Simulation summary

| formula | space group | system | observed | theory | remark | result |
|---|---|---|---|---|---|---|
| TeSe | C2 | (100) surface, 5.6 Å film | - | PBEsol | - | mean distance to the nearest neighbour 2.771 Å; distance between the film's outermost nuclei 3.347 Å; shortest distance between two atoms 2.679 Å |
| ScSb3SeTe5 | Cm | - | - | PBE+D3(BJ) | - | lattice constant a 14.40 Å; lattice constant b 4.095 Å; lattice constant c 9.934 Å; density 6.417 g/cm³; mean distance to the nearest neighbour 2.864 Å; β of the conventional cell 94.95 ° |
| BaCaAl7Ga | P2 | - | - | MACE-MPA-0 (machine-learned potential) | - | volume 22.4 Å³ per atom |
| cotunnite-type calcium fluoride | - | (010) surface plane, t_film = 7.3 Å | CaF2 (Fm-3m): ionisation energy 11.96 eV (printed as work function, Fermi energy plus half the gap) | vdW-DF-C09 | - | ionization potential 7.54 eV |
| ZrGa3 | I4/mmm | (100) surface plane, t_film = 7.8 Å | - | r²SCAN | doubtful: it includes the strain energy of another functional's geometry | surface energy 1.63 J/m² |
| K2NaCl3 | P-3m1 | O(Cl) center (next to 6 K), 1 in every 12 substituted | - | SevenNet-l3i5 (machine-learned potential) | - | substitution energy 2.88 eV |
| TaZrCu | I4mm | (100) surface plane, t_film = 4.3 Å | - | r2SCAN+SOC | - | work function 3.86 eV |
| Ti3TaNi2Al6 | P2/m | (100) surface plane, t_film = 13.5 Å | - | PBE | - | density of states within about 0.2 eV of the Fermi level 0.775 states/eV per atom |
| WMoTe4 | P-6m2 | neutral Mo vacancy, 24-atom cell, from the pure elements | - | vdW-DF | doubtful: it includes the strain energy of another functional's geometry | formation energy 2.38 eV |
| HfSSe | P3m1 | Bi(Se) center, 11.1% Bi doping | - | PBE+D3(BJ) | doubtful | net spin moment of the cell 0.091 μB; largest spin moment on one atom 0.023 μB |
| HfSn3S8 | R-3m | Sb substituting for S (next to 3 Sn), 1 in 32 | - | r²SCAN | - | net spin moment of the cell 1 μB; largest spin moment on one atom 0.232 μB |
| InGaAsSb | R3m | - | - | LDA | - | lattice constant a 4.262 Å; lattice constant c 21.12 Å |
| Li2TaSbN4 | C2/m | (010) surface, 4.6 Å film | - | LDA | - | work function 4.92 eV |
| FeCoAs2 | Pmn21 | - | - | PBEsol | - | volume 12.9 Å³ per atom |
| fergusonite yttrium tantalate | C2/c | - | formation enthalpy -2067 kJ/mol (powder, 298 K, oxide melt solution calorimetry) | LDA | doubtful: it includes the strain energy of another functional's geometry | formation energy -3.65 eV per atom |
| ilmenite NiTiO3 | R-3 | - | - | CHGNet 0.3.0 (machine-learned potential) | - | bulk modulus 147 GPa |